CdZn4S5 (R3m) by GGA-PBEsol → average volume per atom 20 Å³ per atom
Fe₂PtPdNi₄ (Pmmm) by GGA-PBEsol → average volume per atom 12 Å³ per atom
Mg₂ZrTiO₆ (P4/mmm) by rigid-ion Morse (force field) → C44 72.19 GPa
Fe5Ni2 (C2/m), +1.2% biaxial strain in the (001) plane by GGA-PBE → average volume per atom 12 Å³ per atom
Cs₄TlF₅ (C2/m) by GGA-PBE (remark: doubtful) → harmonic average of the effective mass of holes over crystal directions 6.990 m_e
rutile hafnium(IV) oxide (P4₂/mnm) by LDA (remark: doubtful: it includes the strain energy of another functional's geometry) → ΔE (vs. Pbca phase) 69.83 meV atom⁻¹
6H-ZnS (P63mc) by GLLB-SC → harmonic average of the effective mass of holes over crystal directions 0.446 m_e; vs expt.: ZnS (phase not stated): hole mass = 0.58 m_e
tin monocarbide (P6₃mc), (0001) plane strained biaxially by +3% by r²SCAN → average volume per atom 17 Å³ per atom
Fe₂₂InC₆ (Fm3̄m) by GGA-PBE → calculated Eg sampled on the k-grid (possibly larger than the full-zone gap, set to 0 when less than 0.1 eV) 0.00 eV
Hf₃ZrS₈ (C2/m), (100) plane strained biaxially by -1.5% by PBE+D3(BJ) → average volume per atom 21 Å³ per atom
BaAl2 (Fd-3m) by r²SCAN → wavenumber of the lowest-lying optical phonon at the Brillouin zone centre (negative if imaginary) 97.84 cm⁻¹
SnPt₃ (Pm3̄m), fixed VPt₃ cell by GGA-PBE → wavenumber of the lowest-lying optical phonon at the Brillouin zone centre (negative if imaginary) 119.9 cm⁻¹
BaAl₂HfO₆ (R32) by GGA-PBE → harmonic average of the effective mass of holes over crystal directions 1.112 m_e
MoW3S8 (Imm2), -3% biaxial strain in the (010) plane by r2SCAN+rVV10 → harmonic average of the effective mass of holes over crystal directions 0.847 m_e, strain energy 33.35 meV atom⁻¹, mean in-plane stress (negative in compression) -10.25 GPa
Cu₂NiF₅ (C2/c) by r²SCAN → maximum local spin moment 1.750 Bohr magnetons
NiCu₂ (Immm) by GGA-PBEsol → mean Fermi velocity ⟨vF⟩ 4.692 10⁵ m/s
Si₄C₃Ge (P3m1) by LAK (remark: doubtful: it includes the strain energy of another functional's geometry) → heat of formation 0.1 eV per atom
CdCo2Al2O7 (C2/c) by PBE+U → heat of formation -2.2 eV per atom
BaAg₂O₂ (I4₁/amd), (110) plane strained biaxially by +0.5% by PW91 → average volume per atom 19 Å³ per atom
ZnIn₂Se₂Te₂ (C2) by GGA-PBEsol → average volume per atom 30 Å³ per atom
SnGeSiN₄ (Pm), (001) plane strained biaxially by +2% by HSE06@PBE → calculated lowest direct bandgap 2.712 eV
MgCdZnS₃ (P3m1), (0001) plane strained biaxially by +1.2% by GGA-PBE → electron effective mass 0.18 m_e
TiVO4, sheet, +1.5% uniaxial strain in its plane, at right angles to a shortest lattice vector, other dimensions held by GGA-PBE → DOS near EF (about ±0.2 eV) 0.551 states/eV per atom, degree of spin polarisation around EF 100 %, maximum local spin moment 0.981 Bohr magnetons, strain energy 2.055 meV atom⁻¹, 2D uniaxial stress σ (positive in tension) 1.978 N/m
PtPdRu₂Si₄ (Pm) by GGA-PBEsol (remark: doubtful: it includes the strain energy of another functional's geometry) → heat of formation -0.7 eV per atom
hexagonal diamond Si (P63/mmc) by GGA-PBE → average volume per atom 20 Å³ per atom; vs expt.: Si (Fd-3m): volume = 20.02 Å³/atom (298 K, diffraction)
6H-CdI2 (P-3m1), +1.5% biaxial strain in the (0001) plane by PBE+D3(BJ) → wavenumber of the lowest-lying optical phonon at the Brillouin zone centre (negative if imaginary) 13.38 cm⁻¹
BaPbTiSnO₆ (I4̄) by GGA-PBE → electron effective mass 0.47 m_e
AgCuAl₃ (R3m) by MACE-MPA-0 (machine-learned potential) → C44 32.32 GPa, ν (Hill average) 0.351, aggregate compressional wave velocity VP 4.859 km/s, polycrystalline shear wave velocity 2.327 km/s, θD from the mean sound velocity 310.9 K
lithium scandium oxide (C2/c), fixed LiAuO₂ cell by GGA-PBEsol → electron effective mass 0.65 m_e
InGa3Sb4 (I-42m), I-42m order by PET-OMat-S (machine-learned potential) → aggregate compressional wave velocity VP 3.719 km/s, polycrystalline shear wave velocity 2.127 km/s, θD from the mean sound velocity 222.7 K
CuCdS₂ (P4̄m2), under an applied pressure of 6 GPa by GGA-PBE → cell parameter a 3.887 Å, c lattice constant 5.291 Å, ρ 4.987 g/cm3, average distance from each atom to its closest neighbor 2.300 Å, minimum distance from Cu to its nearest neighbors 2.243 Å, first-shell Cu bond distance (max.) 2.243 Å
TaNbW₂ (Pm) by GGA-PBEsol → DOS near EF (about ±0.4 eV) 0.675 states/eV per atom, total energy with respect to the P2/m-ordered phase -1.829 meV atom⁻¹